First-principles data

We ran r2SCAN meta-GGA on YScH (yttrium scandium hydride) in P6₃/mmc and found that its E_form is -0.33 eV/atom.
We ran r2SCAN meta-GGA on LaZn3Si in I4mm and found that its E_form is -0.51 eV/atom.
When W3B2C2 in P63/mmc is calculated with r2SCAN meta-GGA, the E_form is -0.26 eV/atom.
When F8 O10 Rh1 Ta5 in P1̄ is calculated with r2SCAN+rVV10, the E_form is -3.01 eV/atom.
When Zr4N3 in P4/mmm is calculated with DFT (PBEsol), the E_form is -1.66 eV/atom.
We ran r2SCAN meta-GGA on CuBeAlO₃ (copper beryllium aluminum oxide) in R3m and found that its E_form is -2.51 eV/atom.
When Rb₄Zn₇Pb₆Sb₁₀ (rubidium zinc lead antimonide) in R3c is calculated with HSE06 hybrid DFT, the E_form is -0.21 eV/atom.
When Ga1 In15 N16 O4 Zn4 in P1 is calculated with r2SCAN+rVV10, the E_form is -0.44 eV/atom.
When C2 Mg8 N1 O9 Ti4 in P3̄m1 is calculated with r2SCAN meta-GGA, the E_form is -2.57 eV/atom.
When B1 P1 in P6₃mc is calculated with r2SCAN+rVV10, the E_form is -0.49 eV/atom. In the lab, B1 P1 (F-43m) shows a formation enthalpy of -115 kJ/mol (give or take 0.024, from β-rhombohedral boron and white phosphorus, at 298 K, by fluorine combustion calorimetry).
When Li₃P (lithium phosphide) in Fm3̄m is calculated with r2SCAN+rVV10, the E_form is -0.76 eV/atom.
We ran r2SCAN+rVV10 on B2 Cs1 Li11 O16 P6 in Imm2 and found that its E_form is -2.26 eV/atom.
We ran HSE06 hybrid DFT on SrMg₂N₂ (strontium magnesium nitride) in P3̄m1 and found that its E_form is -0.71 eV/atom.
We ran r2SCAN meta-GGA on Na6 O8 Xe1 in P1̄ and found that its E_form is -0.91 eV/atom.
When hexagonal ZnSe is calculated with HSE06 hybrid DFT, the E_form is -0.87 eV/atom. Measurements on ZnSe (F-43m) find a formation enthalpy of -170.3 kJ/mol.
We ran r2SCAN meta-GGA on Ga1 Ge4 Ni11 O24 Si2 in P3̄m1 and found that its E_form is -1.64 eV/atom.
When Sb3 Te3 Y4 in P4mm is calculated with r2SCAN+rVV10, the E_form is -1.39 eV/atom.
We ran vdW-DF3-opt2 on the Ba-Pd-Al compound Ba₃Pd₃Al₂ in P6̄2m and found that its E_form is -0.54 eV/atom.
We ran r2SCAN meta-GGA on O3 Zr1 in P2₁/m and found that its E_form is -2.60 eV/atom.
When columbite-type NiV₂O₆ is calculated with r2SCAN+U, the E_form is -2.10 eV/atom.
When Ge1 Mg13 O12 in P6₃/mmc is calculated with r2SCAN meta-GGA, the E_form is -2.73 eV/atom.
We ran r2SCAN meta-GGA on θ-CuGa₂ and found that its E_form is -0.08 eV/atom.
We ran r2SCAN meta-GGA on Cs₄Pt₃S₅ (cesium platinum sulfide) in R3̄ and found that its E_form is -0.99 eV/atom.
We ran r2SCAN meta-GGA on Ti4Pt4AlGe3 in P-43m and found that its E_form is -0.95 eV/atom.
We ran r2SCANh on O6 Sr3 Te1 in P2₁/c and found that its E_form is -2.55 eV/atom.
We ran r2SCAN+rVV10 on P2S3 in Pnn2 and found that its E_form is -0.18 eV/atom. Experimentally, P2S3 (phase not stated) has a formation enthalpy of -19.2 kcal/mol, or -0.167 eV/atom (298 K).
When PtPo7O16 in C2 is calculated with DFT (PBEsol), the E_form is -1.02 eV/atom.
We ran r2SCAN+U on SrNiO₂ (strontium nickel oxide) in Cmcm and found that its E_form is -2.01 eV/atom.
When C1 N8 O6 Sc15 in Immm is calculated with r2SCAN meta-GGA, the E_form is -2.58 eV/atom.
We ran r2SCAN meta-GGA on BeB6C in C2/m and found that its E_form is -0.19 eV/atom.
We ran r2SCAN meta-GGA on F1 Tb1 Te1 in R3m and found that its E_form is -2.74 eV/atom.
We ran DFT (PBEsol) on ZrZn3 in P63/mmc and found that its E_form is -0.31 eV/atom.